According to DFT (PBEsol), Al5AsSe3Te (No. 44) has a calculated band-gap energy of 0.00 eV.
According to DFT (r2SCAN), AgAuCu12Ga2 (No. 44) (remark: doubtful: it includes the strain energy of another functional's geometry) has an E_mix (ref. AuCu6Ga and AgCu6Ga, both P-6m2) of -0.039 meV atom⁻¹.
According to DFT (r2SCAN), BiSc7Se2Te2 (No. 1) (distant pair) (remark: doubtful: it includes the strain energy of another functional's geometry) has an energy of the pair relative to the two isolated defects of -2.414 eV.
At the HSE12s level, the (10-11) face of Mg2O8P2Sr (No. 147) (3.9 Å slab) shows a calculated minimum vertical band gap of 5.905 eV.
According to hybrid DFT (HSE06), a neutral niobium interstitial in C2InNb4Ni (No. 187) (supercell of 32 atoms) has an electronic density of states near the Fermi level (within about 0.4 eV) of 0.406 states/eV per atom.
At the DFT (r2SCAN) level, the (101) face of Ga3Hf4V (No. 140) (11.6 Å slab) shows a surface energy σ of 2.02 J m⁻².
At the hybrid DFT (HSE06) level, MnFe2Pt2Ni5 (C2/m) shows an electronic density of states near the Fermi level (within about 0.4 eV) of 0.279 states/eV per atom, a spin polarization P close to the Fermi level of -32.72 % and a maximum local spin moment of 3.926 Bohr magnetons.
At the DFT (r2SCAN) level, neutral silicon on the carbon site (site 3 of 3) in C3Mo4Si (No. 25) (supercell of 32 atoms) shows an electronic density of states near the Fermi level (within about 0.4 eV) of 0.356 states/eV per atom.
According to DFT (PBEsol), neutral nickel on the sulfur site (next to 1 Ni and 3 Rh) in NiRh5S8 (No. 119) (28-atom supercell, referenced to the pure elements) (remark: doubtful: the cell isn't fully relaxed) has an E_form of 3.18 eV.
According to DFT (PBEsol), Ca4PdAu2Ag (R-3m) has a lowest Γ-point phonon frequency excluding acoustic modes (imaginary reported as negative) of 43.07 cm-1.
According to DFT (r2SCAN), the (010) face of Al3TaTi2 (No. 65) (5.9 Å slab) has a surface energy σ of 1.78 J m⁻².
According to BEEF-vdW, IrLa2O2P2Rh (No. 115) has an electronic density of states near the Fermi level (within about 0.4 eV) of 0.462 states/eV per atom.
According to MACE-MPA-0 (machine-learned potential), Mo2Nb8ReW (No. 12) has a G_VRH of 60.40 GPa, a VRH-averaged elastic modulus E of 166.7 GPa, a maximum zone-centre phonon frequency ω_max of the modelled cell of 244.2 cm-1, an E_mix (ref. Nb4WMo and Nb4ReMo, both Cmmm) of -2.292 meV atom⁻¹, a polycrystalline Poisson's ratio ν (Hill average) of 0.380 and a polycrystalline longitudinal sound velocity of 5.438 km/s.
At the hybrid DFT (HSE06) level, CoLaPb2Si (No. 42) shows a calculated band-gap energy of 0.00 eV.
At the HISS+SOC level, a neutral selenium monovacancy (site 3 of 3) in a sheet of ordered ZrSe1.5Te0.5 (supercell of 24 atoms) shows a calculated largest eigenvalue gap in the neighborhood of the Fermi level of 1.415 eV and a calculated energy separation between the highest filled and lowest empty states of 0.154 eV.
According to DFT (PBEsol), the (100) face of CrB-type BNb (8.2 Å slab) has a calculated band-gap energy of 0.00 eV. When bulk BNb (Cmcm) is measured, the band gap is 0 eV (a metal, no gap).
According to DFT (r2SCAN), the (010) face of Cu7Pt5 (No. 12) (8.1 Å slab) has an electronic density of states near the Fermi level (within about 0.2 eV) of 0.610 states/eV per atom.
According to DFT-LDA, the (11-20) surface of NiAgCu2 (R3m) (7.9 Å film) (remark: doubtful: it includes the strain energy of another functional's geometry) has a surface energy σ of 2.00 J m⁻².
According to DFT-LDA, phosphorus replacing sulfur (site 1 of 3) in HfS3SeSn (No. 44) (site fraction 1/12) (remark: doubtful: it includes the strain energy of another functional's geometry) has a substitution energy E_sub of 2.56 eV.
At the DFT (PBEsol) level, selenium replacing chlorine in Cl6LiLuRb2 (No. 225) (x_Se = 8.33%) shows a net μ_spin per cell of 1 Bohr magnetons and a maximum local spin moment of 0.552 Bohr magnetons.
At the DFT (r2SCAN) level, CdGa2Pd2 (No. 164) shows an average volume per atom of 17.6 Å³ per atom.
At the rVV10 level, Ge2Nb2Ta (No. 127) (remark: doubtful: it includes the strain energy of another functional's geometry) shows a formation energy of -0.31 eV atom⁻¹.
According to DFT (PBEsol), a neutral lead monovacancy in a sheet of PbTe2Zn (supercell of 36 atoms) has a net μ_spin per cell of 2 Bohr magnetons and a maximum local spin moment of 0.311 Bohr magnetons.
At the PET-OMAD-S (machine-learned potential) level, Cu4Ge2HgS2Se6Zn (No. 8) shows an average volume per atom of 21.2 Å³ per atom.